{"compound": "fluorite-type cobalt disilicide", "space_group": "Fm-3m", "method": "DFT (PBE)", "remark": "without LO-TO splitting", "highest zone-center phonon [cm⁻¹]": 332}
{"compound": "B2 NiAl", "space_group": "Pm-3m", "system": "-0.75% biaxial strain in the (001) plane", "method": "MACE-MPA-0 (machine-learned potential)", "remark": "without LO-TO splitting", "highest zone-center phonon [cm⁻¹]": 279}
{"compound": "InGaSSe", "space_group": "P-6m2", "method": "r2SCAN+rVV10", "remark": "without LO-TO splitting", "highest zone-center phonon [cm⁻¹]": 326}
{"compound": "InGaNSb", "space_group": "P3m1", "method": "DFT (PBEsol)", "remark": "without LO-TO splitting", "highest zone-center phonon [cm⁻¹]": 535}
{"compound": "ZrGeO4 (zirconium orthogermanate)", "space_group": "P4/nbm", "method": "DFT (PBEsol)", "remark": "without LO-TO splitting", "highest zone-center phonon [cm⁻¹]": 779, "expt.": "ZrGeO4 (I41/a): highest zone-centre phonon 802 cm⁻¹ (powder, Raman spectroscopy)"}
{"compound": "In3GaSe2S2", "space_group": "P3m1", "system": "(0001) plane strained biaxially by -3%, remaining dimensions unchanged", "method": "PBE+D3(BJ)", "remark": "without LO-TO splitting", "highest zone-center phonon [cm⁻¹]": 305}
{"compound": "SiC (carborundum)", "space_group": "P3m1", "system": "+1% uniaxial deformation along [0001]", "method": "DFT (PBEsol)", "remark": "without LO-TO splitting", "highest zone-center phonon [cm⁻¹]": 905, "expt.": "unstrained SiC (3-layer polytype, F-43m): highest zone-centre phonon 795 cm⁻¹ (Raman)"}
{"compound": "TiSiO4 (titanium orthosilicate)", "space_group": "Pmma", "method": "SevenNet-l3i5 (machine-learned potential)", "remark": "without LO-TO splitting", "highest zone-center phonon [cm⁻¹]": 1110}
{"compound": "ZrO2", "space_group": "P42/nmc", "system": "+3.6% biaxial strain in the (001) plane, other dimensions held", "method": "rigid-ion Morse (force field)", "remark": "doubtful; without LO-TO splitting", "highest zone-center phonon [cm⁻¹]": 702, "expt.": "unstrained ZrO2 (tetragonal, P42/nmc): highest zone-centre phonon 648 cm⁻¹ (powder, Raman spectroscopy)"}
{"compound": "Pt2Co3Ge2Si3", "space_group": "P3m1", "method": "SevenNet-0 (machine-learned potential)", "remark": "without LO-TO splitting", "highest zone-center phonon [cm⁻¹]": 344}
{"compound": "Al3GaN4", "space_group": "Pm-3m", "system": "at 16 GPa", "method": "SCAN", "remark": "doubtful; without LO-TO splitting", "highest zone-center phonon [cm⁻¹]": 792}
{"compound": "CuPt-ordered InGaSb2", "space_group": "R3m", "system": "external pressure of 2 GPa", "method": "DFT (PBEsol)", "remark": "without LO-TO splitting", "highest zone-center phonon [cm⁻¹]": 216}